{"formula": "manganese(II) nitride", "sg": "I4/mmm", "case": "uniaxial strain ε = -1.5% along [001]", "xc": "DFT (PBEsol)", "remark": "not the ground state", "volume [Å³ per atom]": 9.2}
{"formula": "Ag3Ba2Ga4Pd", "sg": "P-4m2", "xc": "DFT (PBEsol)", "volume [Å³ per atom]": 22.1}
{"formula": "C14H14Cl2N2OZn", "sg": "P-1", "case": "at p = 3 GPa", "xc": "HSE06+D3(BJ)", "volume [Å³ per atom]": 9.1, "measured": "C14H14Cl2N2OZn (P-1) at ambient pressure: volume 11.29 Å³/atom (293 K, diffraction)"}
{"formula": "CdGeO6Te", "sg": "P-31m", "case": "-0.5% equibiaxial strain in (0001)", "xc": "r2SCAN+D3(BJ)", "volume [Å³ per atom]": 12.3}
{"formula": "Hf2S8SnZr", "sg": "C2/m", "xc": "rev-vdW-DF2", "volume [Å³ per atom]": 22.5}
{"formula": "ordered LaTa0.5Nb0.5O4", "sg": "C2", "xc": "r2SCAN meta-GGA", "volume [Å³ per atom]": 13.8}
{"formula": "Al5TiZn2", "sg": "C2/m", "case": "+2% equibiaxial strain in (010)", "xc": "r2SCAN meta-GGA", "volume [Å³ per atom]": 16.3}
{"formula": "CuLaS3", "sg": "R-3c", "xc": "DFT (PBEsol)", "volume [Å³ per atom]": 18.8}
{"formula": "mercuric telluride", "sg": "F-43m", "xc": "Stillinger-Weber (force field)", "volume [Å³ per atom]": 33.7, "measured": "volume 33.70 Å³/atom (diffraction)"}
{"formula": "pseudobrookite magnesium dititanate", "xc": "SevenNet-0 (machine-learned potential)", "volume [Å³ per atom]": 11.7, "measured": "volume 11.37 Å³/atom (diffraction)"}
{"formula": "Cs3HO4S", "sg": "P-43m", "xc": "HSE06 hybrid DFT", "volume [Å³ per atom]": 24.2}
{"formula": "C5FeO5", "sg": "C2/c", "case": "at p = 8 GPa", "xc": "HSE06+D3", "volume [Å³ per atom]": 11.7, "measured": "C5FeO5 (C2/c) at ambient pressure: volume 16.01 Å³/atom (diffraction)"}
{"formula": "ordered W0.75Mo0.25Mn2", "sg": "P3m1", "xc": "r2SCAN meta-GGA", "volume [Å³ per atom]": 12.1}
{"formula": "Fe2Sn", "sg": "P-3m1", "case": "spins alternating (11-20) planes", "xc": "DFT (PBEsol)", "volume [Å³ per atom]": 13.6, "measured": "Fe2Sn (P63/mmc): volume 13.45 Å³/atom (diffraction)"}
{"formula": "AlW5", "sg": "C2/m", "xc": "EAM (force field)", "volume [Å³ per atom]": 16.2}
{"formula": "La2STe2", "sg": "R-3m", "case": "-3% equibiaxial strain in (0001)", "xc": "MACE-MPA-0+D3(BJ) (machine-learned potential)", "volume [Å³ per atom]": 33.5}
{"formula": "CuPd2Ta", "sg": "Fmmm", "xc": "DFT (PBEsol)", "remark": "doubtful: it relaxed to a cell whose proportions differ from the given one's by over 8%", "volume [Å³ per atom]": 14.3}
{"formula": "Co2Ir3Pt5Si5", "sg": "R3m", "xc": "r2SCAN meta-GGA", "volume [Å³ per atom]": 15.4}
{"formula": "PdAuSn6", "sg": "R-3", "xc": "HSE06 hybrid DFT", "volume [Å³ per atom]": 24.7}
{"formula": "Al3Cd2FeGa3", "sg": "P-62m", "xc": "MACE-MPA-0 (machine-learned potential)", "volume [Å³ per atom]": 17.5}
{"formula": "ordered Cd0.4Zn0.6Se0.6Te0.4", "sg": "R3m", "case": "at p = 2 GPa", "xc": "PET-OMAD-S (machine-learned potential)", "volume [Å³ per atom]": 25.9}
{"formula": "BaPb2Hf3O9", "sg": "Cmmm", "xc": "BEEF-vdW", "volume [Å³ per atom]": 14.6}
{"formula": "Al5As2NSb2", "sg": "Cm", "case": "at p = 1 GPa", "xc": "SevenNet-l3i5 (machine-learned potential)", "volume [Å³ per atom]": 23.1}
{"formula": "SSe2Te3Zn6", "sg": "Aem2", "xc": "HSE06 hybrid DFT", "volume [Å³ per atom]": 25.4}
{"formula": "α-tin", "xc": "LAK", "volume [Å³ per atom]": 38.0, "measured": "volume 34.19 Å³/atom (diffraction)"}
{"formula": "LaPt2SbAs", "sg": "P4/nmm", "xc": "DFT (PBEsol)", "volume [Å³ per atom]": 20.9}
{"formula": "BrI", "sg": "Cmcm", "case": "-3% equibiaxial strain in (001)", "xc": "HSE06+D3", "volume [Å³ per atom]": 40.3}
{"formula": "Cr2Ga", "sg": "I4/mcm", "xc": "r2SCAN meta-GGA", "remark": "doubtful: it relaxed to a cell whose proportions differ from the given one's by over 8%", "volume [Å³ per atom]": 13.4}
{"formula": "Mo3Pt5", "sg": "Pmm2", "xc": "DFT (PBEsol)", "volume [Å³ per atom]": 15.0}
{"formula": "ordered Ba0.5Ca0.5TiO3", "sg": "Pmm2", "case": "+1.2% equibiaxial strain in (100)", "xc": "rigid-ion Morse (force field)", "remark": "doubtful", "volume [Å³ per atom]": 12.3}
{"formula": "Ca2LaPt2PdGa3", "sg": "Amm2", "case": "at 9 GPa", "xc": "MACE-MPA-0 (machine-learned potential)", "volume [Å³ per atom]": 19.0}
{"formula": "AgLuMo2O8", "sg": "P-3m1", "case": "at p = 20 GPa", "xc": "DFT (PBEsol)", "volume [Å³ per atom]": 13.1}